When bct C (I4/mmm) is calculated with DFT (r2SCAN), the elastic stiffness constant C$_{33}$ is 1248 GPa, the elastic stiffness constant C$_{44}$ is 472.3 GPa, the ν$_{VRH}$ is 0.108, the empirically estimated Vickers hardness is 66.91 GPa, the polycrystalline longitudinal elastic wave velocity v$_{l}$ is 17.35 km s⁻¹ and the speed of sound (shear waves, polycrystal) is 11.50 km s⁻¹. In experiments on C (cubic, Fd-3m), the transverse speed of sound is 12.304 km/s (0 K). In experiments on C (diamond, Fd-3m), the Poisson's ratio is 0.069 (CVD diamond), the Knoop hardness is 8000 kgf/mm² (natural) and the longitudinal speed of sound is 18200 m/s (natural diamond).
We ran DFT (LDA) on ordered GaTe$_{0.5}$Se$_{0.25}$S$_{0.25}$ (P3m1) and found that its elastic stiffness constant C$_{33}$ is 31.45 GPa, its elastic stiffness constant C$_{44}$ is 8.94 GPa and its ν$_{VRH}$ is 0.273.
We ran DFT (LDA) on ScAlO$_{3}$ (R32) and found that its elastic stiffness constant C$_{33}$ is 333.5 GPa, its elastic stiffness constant C$_{44}$ is 111.1 GPa, its ν$_{VRH}$ is 0.288, its polycrystalline longitudinal elastic wave velocity v$_{l}$ is 9.604 km s⁻¹, its speed of sound (shear waves, polycrystal) is 5.242 km s⁻¹ and its θ$_{D}$ from the mean sound velocity is 812.9 K. Experimentally, ScAlO3 (Pnma) has a longitudinal speed of sound of 9.25 km/s (polycrystal, bulk density 4.15 g/cm3). Experimentally, ScAlO3 (perovskite, Pnma) has a transverse speed of sound of 5.72 km/s (isotropic aggregate value).
We ran PBE+D4 on ordered In$_{0.5}$Ga$_{0.5}$Se (P$\bar{6}$m2) and found that its elastic stiffness constant C$_{33}$ is 20.16 GPa and its elastic stiffness constant C$_{44}$ is 11.75 GPa.
When AgInSe$_{2}$ (P3m1) is calculated with DFT-PBEsol, the elastic stiffness constant C$_{33}$ is 73.87 GPa, the elastic stiffness constant C$_{44}$ is 8.47 GPa, the ν$_{VRH}$ is 0.408, the polycrystalline longitudinal elastic wave velocity v$_{l}$ is 3.337 km s⁻¹, the speed of sound (shear waves, polycrystal) is 1.318 km s⁻¹ and the θ$_{D}$ from the mean sound velocity is 147.2 K. Experimentally, AgInSe2 (chalcopyrite, I-42d) has a Debye temperature of 138 K (single crystal). Experimentally, AgInSe2 (tetragonal chalcopyrite, I-42d) has a longitudinal speed of sound of 3.296 km/s (ceramic, ultrasonic resonance interference) and a transverse speed of sound of 1.515 km/s (ceramic, ultrasonic resonance interference).
We ran rev-vdW-DF2 on TiSSe (P$\bar{3}$m1) (2 GPa) and found that its elastic stiffness constant C$_{33}$ is 79.50 GPa and its elastic stiffness constant C$_{44}$ is 25.81 GPa.
We ran DFT-PBE on Al2AsSb (P3m1) and found that its elastic stiffness constant C$_{33}$ is 120.9 GPa, its elastic stiffness constant C$_{44}$ is 26.23 GPa, its ν$_{VRH}$ is 0.259, its empirically estimated Vickers hardness is 4.856 GPa, its polycrystalline longitudinal elastic wave velocity v$_{l}$ is 5.050 km s⁻¹ and its speed of sound (shear waves, polycrystal) is 2.878 km s⁻¹.
We ran DFT-PBEsol on ordered Si$_{0.5}$Sn$_{0.5}$ (P$\bar{3}$m1) and found that its elastic stiffness constant C$_{33}$ is 118.0 GPa and its elastic stiffness constant C$_{44}$ is 22.22 GPa.
We ran DFT-PBEsol on Ti$_{3}$Mo$_{3}$C$_{2}$N$_{4}$ (P$\bar{3}$m1) and found that its elastic stiffness constant C$_{33}$ is 681.5 GPa, its elastic stiffness constant C$_{44}$ is 143.1 GPa, its ν$_{VRH}$ is 0.280, its polycrystalline longitudinal elastic wave velocity v$_{l}$ is 8.592 km s⁻¹, its speed of sound (shear waves, polycrystal) is 4.750 km s⁻¹ and its θ$_{D}$ from the mean sound velocity is 732.5 K.
We ran DFT-PBEsol on ordered BaHf$_{0.5}$Zr$_{0.5}$O$_{3}$ (P4/mmm) and found that its elastic stiffness constant C$_{33}$ is 338.1 GPa, its elastic stiffness constant C$_{44}$ is 89.80 GPa, its ν$_{VRH}$ is 0.245, its polycrystalline longitudinal elastic wave velocity v$_{l}$ is 6.452 km s⁻¹, its speed of sound (shear waves, polycrystal) is 3.748 km s⁻¹ and its θ$_{D}$ from the mean sound velocity is 508.4 K.
When NaSnP (P6$_{3}$mc) is calculated with DFT (r2SCAN), the elastic stiffness constant C$_{33}$ is 46.08 GPa, the elastic stiffness constant C$_{44}$ is 14.06 GPa, the ν$_{VRH}$ is 0.237, the polycrystalline longitudinal elastic wave velocity v$_{l}$ is 4.122 km s⁻¹, the speed of sound (shear waves, polycrystal) is 2.419 km s⁻¹ and the θ$_{D}$ from the mean sound velocity is 271.1 K.
When InGaAlAs$_{3}$ (P3m1) is calculated with DFT-PBEsol, the elastic stiffness constant C$_{33}$ is 130.4 GPa, the elastic stiffness constant C$_{44}$ is 30.83 GPa, the ν$_{VRH}$ is 0.270, the empirically estimated Vickers hardness is 5.297 GPa, the polycrystalline longitudinal elastic wave velocity v$_{l}$ is 4.760 km s⁻¹ and the speed of sound (shear waves, polycrystal) is 2.671 km s⁻¹.
When ZnSe (P63mc) (on the lattice of ZnS) is calculated with DFT-PBE, the elastic stiffness constant C$_{33}$ is 168.4 GPa, the elastic stiffness constant C$_{44}$ is 18.64 GPa, the ν$_{VRH}$ is 0.404, the polycrystalline longitudinal elastic wave velocity v$_{l}$ is 4.829 km s⁻¹, the speed of sound (shear waves, polycrystal) is 1.943 km s⁻¹ and the θ$_{D}$ from the mean sound velocity is 240.4 K. Experimentally, unstrained ZnSe (F-43m) has a Poisson's ratio of 0.29, a longitudinal speed of sound of 4.58 km/s, a transverse speed of sound of 2.46 km/s and a Debye temperature of 271 K.
We ran DFT-PBE on ordered Cs$_{0.5}$Na$_{0.5}$F (P4/mmm) and found that its elastic stiffness constant C$_{33}$ is 52.59 GPa and its elastic stiffness constant C$_{44}$ is 9.83 GPa.
We ran DFT-PBEsol on VSiC2 (P63mc) and found that its elastic stiffness constant C$_{33}$ is 355.7 GPa and its elastic stiffness constant C$_{44}$ is 69.79 GPa.
When rutile NbO2 (P42/mnm) is calculated with DFT (r2SCAN), the elastic stiffness constant C$_{33}$ is 382.3 GPa, the elastic stiffness constant C$_{44}$ is 97.25 GPa, the ν$_{VRH}$ is 0.319, the polycrystalline longitudinal elastic wave velocity v$_{l}$ is 8.251 km s⁻¹, the speed of sound (shear waves, polycrystal) is 4.251 km s⁻¹ and the θ$_{D}$ from the mean sound velocity is 623.0 K. Experiment gives NbO2 (low-temperature phase (distorted rutile), I41/a) a Debye temperature of 596 K (from elastic constants). Experiment gives NbO2 (tetragonal, I41/a) a Poisson's ratio of 0.319 (296 K, Hill average from single-crystal constants, ultrasonic pulse), a longitudinal speed of sound of 7.877 km/s (298 K, Hill average from single-crystal constants, ultrasonic pulse) and a transverse speed of sound of 4.069 km/s (298 K, Hill average from single-crystal constants, ultrasonic pulse).
We ran DFT-PBEsol on GeSi3C4 (P3m1) and found that its elastic stiffness constant C$_{33}$ is 517.6 GPa and its elastic stiffness constant C$_{44}$ is 147.5 GPa.
When Ga$_{3}$P$_{2}$As (P3m1) is calculated with DFT-PBE, the elastic stiffness constant C$_{33}$ is 151.5 GPa, the elastic stiffness constant C$_{44}$ is 42.23 GPa, the ν$_{VRH}$ is 0.227, the empirically estimated Vickers hardness is 7.172 GPa, the polycrystalline longitudinal elastic wave velocity v$_{l}$ is 5.528 km s⁻¹ and the speed of sound (shear waves, polycrystal) is 3.286 km s⁻¹.
We ran DFT-PBE on La$_{2}$YAl$_{3}$O$_{9}$ (P4/mmm) and found that its elastic stiffness constant C$_{33}$ is 336.4 GPa, its elastic stiffness constant C$_{44}$ is 147.0 GPa, its ν$_{VRH}$ is 0.227, its polycrystalline longitudinal elastic wave velocity v$_{l}$ is 7.779 km s⁻¹, its speed of sound (shear waves, polycrystal) is 4.621 km s⁻¹ and its θ$_{D}$ from the mean sound velocity is 689.2 K.
When Li$_{7}$BiO$_{6}$ (R3) is calculated with DFT-PBEsol, the elastic stiffness constant C$_{33}$ is 151.0 GPa, the elastic stiffness constant C$_{44}$ is 61.25 GPa, the ν$_{VRH}$ is 0.245, the polycrystalline longitudinal elastic wave velocity v$_{l}$ is 5.965 km s⁻¹, the speed of sound (shear waves, polycrystal) is 3.467 km s⁻¹ and the θ$_{D}$ from the mean sound velocity is 534.9 K.
When ordered Sn$_{0.5}$Ge$_{0.5}$ (R$\bar{3}$m) is calculated with rev-vdW-DF2, the elastic stiffness constant C$_{33}$ is 78.30 GPa and the elastic stiffness constant C$_{44}$ is 20.77 GPa.
When ordered Cd$_{0.5}$Zn$_{0.5}$S (P3m1) is calculated with DFT-PBEsol, the elastic stiffness constant C$_{33}$ is 127.8 GPa and the elastic stiffness constant C$_{44}$ is 19.97 GPa.
We ran DFT-PBEsol on TaVN (P4/nmm) and found that its elastic stiffness constant C$_{33}$ is 497.7 GPa, its elastic stiffness constant C$_{44}$ is 131.0 GPa, its ħω_p (directional average) is 5.113 eV, its intraband plasma frequency ω$_{p}$ (E ∥ ab) is 5.800 eV, its free-carrier plasma energy in the c direction is 3.341 eV and its ρ$_{0λ}$ averaged over transport directions is 10.79 10⁻¹⁶ Ω m².
We ran revPBE on WZ AlAs and found that its elastic stiffness constant C$_{33}$ is 137.6 GPa and its elastic stiffness constant C$_{44}$ is 32.29 GPa.